With TASK, we obtain for S (P3221) a calculated Eg of 2.94 eV. In the lab, S (Fddd) shows a band gap of 2.65 eV (direct). With HSE06, we obtain for HfGe2 (Cmcm) (-1.5% biaxial strain in the (001) plane) a V/N of 17.5 Å^3/atom. Experiment gives unstrained HfGe2 (Cmcm) a volume of 18.03 Å³/atom (diffraction). With r2SCAN, we obtain for ZrTiSi (I4/mmm) (+2.4% biaxial strain in the (001) plane) a DOS near EF (about ±0.2 eV) of 1.026 states/eV per atom, a strain-induced change in total energy of 16.30 meV/atom and an average in-plane stress (tensile positive) of 5.789 GPa. Calculations on LiRh₆Si₄ (P-6m2) with PBEsol yield a bulk resistivity at room temperature of 31.7 μΩ cm. With PBEsol, we obtain for CNbSnTi (P-3m1) a bulk modulus B of 157 GPa. Calculations on rutile tin dioxide (+3% biaxial strain in the (100) plane) with r2SCAN yield a V/N of 12.3 Å^3/atom. In the lab, unstrained SnO2 (P42/mnm) shows a volume of 11.92 Å³/atom (diffraction). With OFR2, we obtain for GeO₆Sr₂Ti (Fm-3m) a ΔHf of -2.85 eV per atom. With HSE06, we obtain for Ba2SrCaC4O12 (Pm) (remark: doubtful: it includes the strain energy of another functional's geometry) a ΔHf of -2.38 eV per atom.